{"compound": "niobium triselenide (10-2)", "space_group": "P2_1/m", "method": "r2SCAN+rVV10", "work function [eV]": 4.77}
{"compound": "Cu2CoTeO6", "space_group": "I2_12_12_1", "method": "r2SCAN+U", "largest atomic moment [μB]": 2.59, "magnetisation [T]": 0.00, "lead of parallel spins over the best other order [meV per magnetic atom]": -9}
{"compound": "SrCuSn2", "space_group": "Cmcm", "method": "r2SCAN meta-GGA", "volume [Å³/atom]": 25.5, "lab value": "volume 25.24 Å³/atom (diffraction)"}
{"compound": "TmLuOs (001)", "space_group": "Pnma", "method": "r2SCAN meta-GGA", "work function [eV]": 3.29}